When the point defect V$_{Zr}^{0}$ (site 3 of 4) in Zr$_6$CN$_5$ (P2/m, no. 10) (cell size N$_{atoms}$ = 24) is calculated with GGA-PBEsol, the electronic density of states near the Fermi level (within about 0.4 eV) is 0.206 states/eV per atom. When a (001) film of ScN (about 11 Å thick, with Y for the outermost Sc) is calculated with GGA-PBE (remark: doubtful: the gap is so narrow that the bands may be crossed or inverted), the theoretical bandgap is 0.04 eV. We ran r²SCAN on AlBP$_2$(010) surface (Cm, no. 8) (8.3 Å thin film) and found that its electron work function is 5.16 eV. We ran SevenNet-0 (machine-learned potential) on KAgIn$_2$Se$_2$ (P$\bar{3}$m1, no. 164) and found that its bulk modulus B$_0$ is 36 GPa. We ran DFT-LDA on matlockite-type BaFCl(100) surface (11.1 Å thin film) and found that its conduction band minimum below the vacuum level is 1.45 eV. When Al$_2$B$_2$N$_2$AsP (P$\bar{6}$m2, no. 187) is calculated with optB88-vdW, the theoretical gap between the highest occupied and lowest unoccupied levels is 0.102 eV. When the point defect V$_{Mg}^{0}$ (site 1 of 2) in Mg$_2$SnSiN$_4$ (I$\bar{4}$, no. 82) (32-atom cell, chemical potentials of the pure elements) is calculated with revPBE (remark: doubtful: it includes the strain energy of another functional's geometry), the formation enthalpy is 5.30 eV. We ran rev-vdW-DF2 on 1T-PtSe$_2$ (P$\bar{3}$m1, no. 164) (remark: doubtful: the average over energy may be far from the value at the Fermi level itself, and can even change the other way) and found that its electronic density of states near the Fermi level (within about 0.4 eV) is 0.300 states/eV per atom. We ran LAK on SnPbGeSiO$_8$ (P2, no. 3) (remark: doubtful) and found that its orientationally averaged effective hole mass (harmonic average) is 2.563 m_0. We ran GGA-PBE on the point defect Ni$_{Co}$ (site 2 of 2) in TaWCo$_6$ (P$\bar{6}$m2, no. 187) (16.7% Ni-doped) (remark: doubtful) and found that its total spin moment m$_s$ of the cell is 1.803 Bohr magnetons. We ran revPBE on WGeSi(100) surface (C2/m, no. 12) (12.4 Å thin film) (remark: doubtful: it includes the strain energy of another functional's geometry) and found that its surface energy is 1.75 J/m^2. We ran PET-OMAD-S+D3(BJ) (machine-learned potential) on the point defect V$_{Zn}^{0}$ (next to 1 S and 3 Se) in ordered ZnS$_{0.5}$Se$_{0.5}$ (P3m1, no. 156) (36-atom cell, chemical potentials of the pure elements) and found that its formation enthalpy is 3.21 eV. When fcc Ir(001) surface (7.7 Å thin film) is calculated with GGA-PBEsol, the electron work function is 5.69 eV. When it is measured, the work function is 5.67 eV (fcc, single crystal, (001) face). We ran r2SCAN+D3(BJ)-ATM on a neutral Au-on-Th antisite in ThAu2Al2 (P4/nmm) (30-atom cell) and found that its electronic density of states near the Fermi level (within about 0.4 eV) is 0.401 states/eV per atom. We ran PBE+D3 on MgCdZn$_2$Si$_2$O$_8$ (C2/m, no. 12) and found that its CBM effective mass is 0.30 m_0. We ran vdW-DF-cx on TaWS$_4$ (Cm, no. 8) (remark: doubtful: it includes the strain energy of another functional's geometry) and found that its formation enthalpy is -1.11 eV per atom. When ordered Cd$_{0.5}$Zn$_{0.5}$Se(11$\bar{2}$0) surface (R3m, no. 160) (6.2 Å thin film) is calculated with GGA-PBEsol, the conduction band minimum below the vacuum level is 4.01 eV. We ran HSE06+D3(BJ) on the (100) surface of ZrTiO4 (Pmn21) (7.8 Å film) and found that its theoretical bandgap is 5.52 eV. Measurements on bulk ZrTiO4 (alloy, Pbcn) find a band gap of 3.65 eV (diffuse reflectance at room temperature). We ran RPBE+D3 on a freestanding sheet of Bi$_2$Te$_2$Se (R3m, no. 160) (2L) (remark: doubtful) and found that its conduction band minimum below the vacuum level is 4.22 eV. When the point defect Cd$_{i}^{0}$ in β-CdIn$_2$Se$_4$ (I$\bar{4}$, no. 82) (35-atom cell, chemical potentials of the pure elements) is calculated with rVV10 (remark: doubtful: it includes the strain energy of another functional's geometry), the formation enthalpy is 1.15 eV. When In$_2$GaAsP$_2$ (Cc, no. 9) is calculated with GGA-PBEsol, the ρ$_{calc}$ is 4.966 g/cm^3, the ⟨d$_{NN}$⟩ is 2.434 Å, the a-axis lattice constant is 12.29 Å, the length of lattice vector b is 7.082 Å, the lattice parameter c is 6.706 Å and the angle β between the conventional lattice vectors a and c is 90.11 deg. When the point defect Cu$_{i}^{0}$ in ZnO (P4$_2$/mnm, no. 136) (32-atom cell, chemical potentials of the pure elements) is calculated with r²SCAN, the formation enthalpy is 2.69 eV. When the point defect V$_{Mo}^{0}$ (site 1 of 2) in Ta$_2$Mo$_2$SSe$_7$ (P3m1, no. 156) (cell size N$_{atoms}$ = 36) is calculated with rVV10, the electronic density of states near the Fermi level (within about 0.4 eV) is 0.622 states/eV per atom. We ran HSE06@PBE on BaAg$_2$SnSe$_4$(001) surface (I222, no. 23) (12.9 Å thin film) and found that its theoretical direct gap E$_g$,dir is 1.411 eV.